First-principles data

With SevenNet-0 (machine-learned potential), we obtain for Cu2HgSnSe2Te2 in Fmm2 (-0.5% uniaxial strain along [010]) (remark: without LO-TO splitting) a highest-frequency Γ mode without LO–TO splitting of 179 1/cm. With PET-OMat-S (machine-learned potential), we obtain for ScInS2 in R3m (remark: without LO-TO splitting) a highest-frequency Γ mode without LO–TO splitting of 304 1/cm. Calculations on YIrP2 in I-4m2 (on the lattice of YNiP2) with GGA-PBEsol (remark: without LO-TO splitting) yield a highest-frequency Γ mode without LO–TO splitting of 507 1/cm. With GGA-PBEsol, we obtain for Lu₃RhNi₂ in P4/mmm, no. 123 (cell parameters taken from Sc₃RhNi₂) (remark: without LO-TO splitting) a highest-frequency Γ mode without LO–TO splitting of 187 1/cm. With r2SCAN meta-GGA, we obtain for MgB₂C₂ in Pnnm, no. 58 (remark: without LO-TO splitting) a highest-frequency Γ mode without LO–TO splitting of 1166 1/cm. With GGA-PBEsol, we obtain for Ni₂CuAl₂ in P3m1, no. 156 (remark: without LO-TO splitting) a highest-frequency Γ mode without LO–TO splitting of 401 1/cm. Calculations on B7P2N3Sb2 in R3m with r2SCAN meta-GGA (remark: without LO-TO splitting) yield a highest-frequency Γ mode without LO–TO splitting of 1125 1/cm. With GGA-PBEsol, we obtain for A15 V₃Au (biaxial ε_∥ = -1.6%, (110) plane) (remark: without LO-TO splitting) a highest-frequency Γ mode without LO–TO splitting of 258 1/cm. With HSE06 hybrid DFT, we obtain for HgZnS2 in Pna21 (+1% biaxial strain in the (001) plane) (remark: without LO-TO splitting) a highest-frequency Γ mode without LO–TO splitting of 317 1/cm. With GGA-PBEsol, we obtain for CaZrPbO₅ in P1̄, no. 2 (-1.2% [100] uniaxial strain) (remark: without LO-TO splitting) a highest-frequency Γ mode without LO–TO splitting of 689 1/cm. Calculations on hexagonal boron nitride (-0.75% [11̄00] uniaxial strain) with DFT-LDA (remark: without LO-TO splitting) yield a highest-frequency Γ mode without LO–TO splitting of 1413 1/cm. In experiments on unstrained BN (hexagonal, AA' stacking, P63/mmc), the highest zone-centre phonon is 1366 cm⁻¹ (Raman spectroscopy). Calculations on LaHS₂ in P2₁/m, no. 11 (-1% [100] uniaxial strain) with PET-MAD-S 1.6 (machine-learned potential) (remark: without LO-TO splitting) yield a highest-frequency Γ mode without LO–TO splitting of 2671 1/cm.